Volume: calculated and measured

MnPt (P4/mmm)
- calculated, LAK: 15.54 Å³/atom
- calculated, rev-vdW-DF2: 14.34 Å³/atom
- calculated, HSE06 hybrid DFT: 15.25 Å³/atom
- calculated, r2SCAN meta-GGA: 14.71 Å³/atom
- calculated, HSE06+D3: 14.47 Å³/atom
- experiment: 13.79 Å³/atom (diffraction)
- experiment: 14.66 Å³/atom (diffraction)

Cs3Cu5O4 (P21/c)
- calculated, r2SCAN+U: 22.91 Å³/atom
- calculated, r2SCAN meta-GGA: 23.03 Å³/atom
- experiment: 23.04 Å³/atom (diffraction)

NiCuSb2 (P-3m1)
- calculated, DFT-LDA: 17.61 Å³/atom
- calculated, HSE06 hybrid DFT: 18.27 Å³/atom
- calculated, DFT (PBE): 18.79 Å³/atom
- calculated, PET-OMAD-S (machine-learned potential): 17.9 Å³/atom
- calculated, DFT (PBEsol): 17.88 Å³/atom
- experiment: 18.26 Å³/atom (diffraction)

La11Ni4Ge6 (C2/m)
- calculated, r2SCAN meta-GGA: 26.42 Å³/atom
- experiment: 26.52 Å³/atom (diffraction)

P4O6 (P21/m)
- calculated, HSE06+D3: 14.94 Å³/atom
- calculated, PET-MAD-S 1.6+D3(BJ) (machine-learned potential): 15.09 Å³/atom
- calculated, r2SCAN+D4: 15.09 Å³/atom
- calculated, rev-vdW-DF2: 14.98 Å³/atom
- calculated, r2SCAN+D3(BJ): 14.67 Å³/atom
- experiment: 16.60 Å³/atom (diffraction)

Tl2CeP2S7 (P21/c)
- calculated, r2SCAN meta-GGA: 26.35 Å³/atom
- calculated, DFT (PBE): 28.11 Å³/atom
- calculated, HSE06 hybrid DFT: 27.41 Å³/atom
- calculated, PBE0: 27.25 Å³/atom
- calculated, DFT-LDA: 23.14 Å³/atom
- experiment: 25.06 Å³/atom (175 K, diffraction)

C6H18B3Cl6N3Si3 (R3c)
- calculated, SevenNet-0+D3(BJ) (machine-learned potential): 11.98 Å³/atom
- calculated, DFT-LDA: 11.74 Å³/atom
- calculated, HSE06+D3(BJ): 12.78 Å³/atom
- calculated, rVV10: 12.61 Å³/atom
- calculated, r2SCAN+rVV10: 12.59 Å³/atom
- experiment: 13.68 Å³/atom (diffraction)

cubic Cs3AlF6
- calculated, RPBE: 22.2 Å³/atom
- calculated, DFT (PBE): 20.95 Å³/atom
- calculated, r2SCAN meta-GGA: 19.88 Å³/atom
- calculated, DFT (PBEsol): 19.59 Å³/atom
- calculated, SevenNet-l3i5 (machine-learned potential): 20.93 Å³/atom
- experiment: 20.26 Å³/atom (diffraction)

ZrGeTe4 (Cmc21)
- calculated, r2SCAN meta-GGA: 31.44 Å³/atom
- calculated, DFT (PBE): 32.18 Å³/atom
- calculated, HSE06 hybrid DFT: 30.91 Å³/atom
- calculated, DFT (PBEsol): 28.65 Å³/atom
- calculated, PET-MAD-S 1.6+D3(BJ) (machine-learned potential): 29.54 Å³/atom
- experiment: 29.04 Å³/atom (150 K, diffraction)

BaEu2PdO5 (P4/mbm)
- calculated, r2SCAN meta-GGA: 14.52 Å³/atom
- experiment: 14.40 Å³/atom (diffraction)

UMn2Si2 (I4/mmm)
- calculated, r2SCAN meta-GGA: 16.62 Å³/atom
- experiment: 15.75 Å³/atom (diffraction)

C5H6NO7V3 (P21)
- calculated, r2SCAN+rVV10: 11.03 Å³/atom
- experiment: 11.53 Å³/atom (296 K, diffraction)